Task: estimate the r²SCAN result for VPd3 (#221).
Answer: bulk modulus B 183 GPa
As measured, VPd3 (I4/mmm) has a bulk modulus of 180.3 GPa (ultrasonic sound velocities at 10 MHz).

Q: What does Ziman's formula (on r2SCAN's electron-phonon coupling, with PBEsol's spin-orbit correction) give for Ti5Re4Al (#123)?
A: The relative increase in electron-phonon resistivity with temperature at 300 K in r²SCAN (spin-orbit correction included, if any) is 0.380 % per K.

Task: estimate the r2SCAN+rVV10 result for Ga4Se (I4/m).
Answer: volume per atom 19.0 A^3/atom

Q: What does r2SCANh give for barium orthovanadate (Ba3V2O8) (#166)?
A: The static relative permittivity is 18.6.
In the lab, it shows a static permittivity of 13 (ceramic, at microwave frequency).

Task: estimate the r²SCAN result for ScCuIn2 (#139).
Answer: theoretical density 7.24 g cm⁻³, E_hull (compound itself excluded from the hull) 11 meV atom⁻¹, crystal binding energy relative to isolated atoms 3.56 eV atom⁻¹ and electronic DOS g(EF) 0.29 per eV per atom

Task: estimate the r²SCAN result for Nb2AlC MAX phase.
Answer: theoretical density 6.41 g cm⁻³, crystal binding energy relative to isolated atoms 6.61 eV atom⁻¹ and electronic DOS g(EF) 0.391 per eV per atom
When it is measured, the density is 6.5 g/cm³ (theoretical density from lattice parameters).

Task: estimate the r²SCAN result for hafnium oxysulfide (HfOS) (#198).
Answer: r2SCAN-BTE κl ∥ a at 300 K 9.01 W/mK, κph(300 K) parallel to b from the Peierls–Boltzmann equation at the r²SCAN level 9.01 W/mK, κL along c at 300 K (r2SCAN-BTE) 9.01 W/mK, κ-weighted median phonon MFP (r2SCAN, BTE, 300 K) 56.9 nm, isotope-pure κph at T = 300 K, averaged over directions (BTE, r2SCAN) 9.09 W/mK and Γ_4ph/Γ_total of heat-carrying phonons at 300 K (r2SCAN, BTE) 2.4 %

Task: estimate the Boltzmann equation in r2SCAN+rVV10 result for CrSI (Pmmn).
Answer: off-diagonal fraction κOD/κL at 300 K (BTE, r2SCAN) 0.55 % and mean phonon Γ/ω (r2SCAN+vdW, 300 K) 0.9 %

Q: What does AMSET without the carriers' screening of phonons (r2SCAN's bands fitted to HSE06's, with spin-orbit coupling) give for La6UO12 (#148)?
A: The μn at 900 K from AMSET is 0.0 cm²/Vs, the AMSET-calculated power factor (PF) at 900 K, maximised over electron concentration is 0.0 μW/(cm K²), the AMSET-predicted Seebeck coefficient α at 900 K for 10¹⁹ cm⁻³ electron doping is -548 μV/K, the peak dimensionless figure of merit for electron carriers at 900 K with an assumed phonon thermal conductivity κph is 0.00, the AMSET electron mobility along the second-best axis at 900 K is 0.0 cm²/Vs and the intrinsic electron–polar-phonon scattering rate at 900 K is 0.1 per ps.

Task: estimate the r²SCAN result for Lu5Si3 (#193).
Answer: volume per atom 22.2 A^3/atom
In the lab, Lu5Si3 (P63/mcm) shows a volume of 22.35 Å³/atom (diffraction).

Task: estimate the r²SCAN result for A15 Ti3Hg (Pm-3n).
Answer: theoretical density 8.25 g cm⁻³, E_hull (compound itself excluded from the hull) -55 meV atom⁻¹ and electronic DOS g(EF) 0.83 per eV per atom

Q: What does r2SCAN+rVV10 give for TiSCl (#59)?
A: The theoretical density is 3.22 g cm⁻³, the E_hull (compound itself excluded from the hull) is 31 meV atom⁻¹, the crystal binding energy relative to isolated atoms is 4.89 eV atom⁻¹ and the electronic DOS g(EF) is 0.34 per eV per atom.

Task: estimate the derived from AMSET without the carriers' screening of phonons (r2SCAN's bands fitted to HSE06's, with spin-orbit coupling), and from the phonons' Boltzmann equation (r2SCAN) result for zircon-type scandium vanadate (#141).
Answer: dimensionless figure of merit at 900 K, optimised over electron concentration, with the phonon thermal conductivity scaled from 300 K 0.143

Task: estimate the an optimally tuned hybrid (PBE-based) result for GaPSe2S2 (#16).
Answer: tuned fraction of short-range exact exchange 34.9 % and ⟨r²⟩ − ⟨r⟩² of the Wannier function used for tuning 2.15 Å²

Q: What does HSE06 give for Pr3O4Br (Cmcm) (remark: 4f moments left out)?
A: The net magnetization is 0.00 μ_B/atom.

Task: estimate the r2SCAN, from the Fermi surface result for TaRu3 (#221).
Answer: ⟨ωp⟩ 7.90 eV

Q: What does PBEsol+DMFT at 600 K with no U on the anions give for CoPO4 (Cc)?
A: The photon energy at α = 5 × 10⁴ cm⁻¹ for an insulator in DMFT is 4.2 eV, the optical absorption coefficient α at λ = 633 nm (DMFT) is 0.0 per μm, the DMFT reflectance at 633 nm is 5 %, the paramagnetic band gap in the DMFT optical calculation is 2.3 eV and the solar absorptance αs of the 200 nm insulating film (DMFT) is 1 %.

Task: estimate the r²SCAN result for lanthanum oxytelluride (La2O2Te) (#139).
Answer: theoretical density 6.47 g cm⁻³, E_hull (compound itself excluded from the hull) -219 meV atom⁻¹ and crystal binding energy relative to isolated atoms 6.46 eV atom⁻¹

Q: What does r2SCAN+rVV10 give for YTaO4 (I41/amd)?
A: The rigidity modulus is 46 GPa and the Young modulus is 125 GPa.
Experiment gives YTaO4 (P2/c) a Young's modulus of 182 GPa (film, nanoindentation).

Task: estimate the a photodiode's simulation (drift-diffusion, with G0W0's gap and AMSET on r2SCAN's bands) result for BaZn2(BO3)2 (#19) (wavelength: 213, thickness: 1000, diameter: 30, bias: 2, gap: G0W0, bands: semilocal).
Answer: QE (λ = 213 nm) 0.00 % and efficiency-bandwidth product 0.00 GHz

Q: What does r2SCAN with the gap of HSE06, with independent particles give for NaNbO2 (#194)?
A: The 365 nm k value of the film is 1.07 and the film n at 365 nm is 3.19.

Q: What does HSEsol give for ZnAl2GeN4 (#121)?
A: The net magnetization is 0.00 μ_B/atom.

Q: What does r2SCAN+rVV10 give for Rb4In2S5 (#2)?
A: The net magnetization is 0.00 μ_B/atom.

Q: What does r²SCAN give for Pd6Au5Ge (Immm)?
A: The rigidity modulus is 39 GPa and the Young modulus is 109 GPa.